Simulation summary

| Crystal | Symmetry | Case | experimental value | Method | Remark | Calculated band gap [eV] |
|---|---|---|---|---|---|---|
| SnCdO2 | P4mm | at 1 GPa | - | HSE06@PBE | - | 0.92 |
| MoCrN2 | P-3m1 | +2.4% biaxial strain in the (0001) plane | - | LDA | doubtful | 0.00 |
| ordered In0.5Sc0.5N | P-4m2 | - | - | GW (G0W0 from PBE) | - | 1.97 |
| Al2Nb3Ti3C4 | P3m1 | +2% uniaxial strain along [11-20] | - | PBEsol | - | 0.00 |
| Ta2GeC | P-4m2 | - | - | PBEsol | - | 0.00 |
| AuRb | Pm-3m | +1.5% biaxial strain in the (001) plane | - | PBE | - | 0.43 |
| Zr2N | P4_2/mnm | +2.4% uniaxial strain along [001] | - | r2SCAN | - | 0.00 |
| CaMg2PBi | P3m1 | +3.6% biaxial strain in the (11-20) plane | - | GW (G0W0 from LDA) | - | 0.52 |
| ordered Si0.25Ge0.75 | P-4m2 | +3.6% biaxial strain in the (001) plane | - | GFN1-xTB (tight binding) | doubtful: so small a gap may close between the k-points | 0.09 |
| W3MoS8 | P-6m2 | - | Mo0.25W0.75S2 (alloy, P63/mmc): band gap 2.27 eV (1 layer, 300 K, scanning tunnelling spectroscopy) | PBEsol | - | 0.79 |
| W2GaCuO8 | P2 | -3% uniaxial strain along [100], other dimensions held | - | AM05 | - | 0.59 |
| BiScO3 | Cm | - | - | PBE | - | 2.07 |
| rock salt SnTe | Fm-3m | at 1 GPa | SnTe (NaCl type, Fm-3m) at ambient pressure: band gap 0.3 eV | PBE0 | doubtful: the run may have ended in a false, metastable or unconverged electronic or spin state | 0.60 |
| CdB2I8 | P-3m1 | - | - | vdW-DF | - | 0.60 |
| AuNi2Sb | Fm-3m | - | - | PBEsol | - | 0.00 |
| GeHfO4 | Cmmm | - | - | rSCAN | - | 2.23 |
| TiZr2Ba3O9 | P4/mmm | - | - | HSE06 | - | 3.27 |
| BaSiCO | P3m1 | - | - | SCAN | doubtful: the gap is so narrow that the bands may be crossed or inverted | 0.11 |
| TaW6 | Fmmm | -2% biaxial strain in the (010) plane | - | PBE | - | 0.00 |
| villiaumite (NaF) | - | +2% biaxial strain in the (111) plane, other dimensions held | unstrained NaF (Fm-3m): band gap 11.5 eV | GW (G0W0 from PBE) | - | 10.16 |
| ordered AlP0.25As0.75 | Pmm2 | on the lattice of Ga4PAs3 | - | AM05 | - | 1.29 |
| hcp Pd | P6_3/mmc | -1% biaxial strain in the (10-10) plane | unstrained Pd (Fm-3m): band gap 0 eV (a metal, no gap) | r2SCAN | - | 0.00 |
| RbNaO8Br2 | R3m | on the lattice of RbNaO8Cl2 | - | PBE0@PBE | - | 5.13 |
| 4H-GeC | - | - | - | PBEsol | - | 2.05 |
| ordered Sc0.5Ga0.5N | R-3m | - | - | optB88-vdW | - | 1.56 |
| ordered PbZr0.5Ti0.5O3 | P4/mmm | on the lattice of Ba2ZrTiO6 | - | PBEsol | - | 2.17 |
| half-Heusler TaFeSb | F-43m | - | band gap 0.53 eV (room-temperature FTIR reflectance) | HSE06 | - | 1.60 |
| SnMgO2 | P4mm | - | - | LDA | - | 1.45 |
| In4Te2SeS | - | sheet, +1.5% uniaxial strain along a shortest lattice vector | - | r2SCAN+rVV10 | - | 1.31 |
| ordered WS0.5Se1.5 | P3m1 | - | - | rVV10 | - | 0.76 |
| ordered InP0.5As0.5 | R3m | - | - | B3LYP+D3(BJ)-ATM | - | 1.17 |
| In2SbCl | Pmn21 | +1% uniaxial strain along [010] | - | TPSS | - | 0.27 |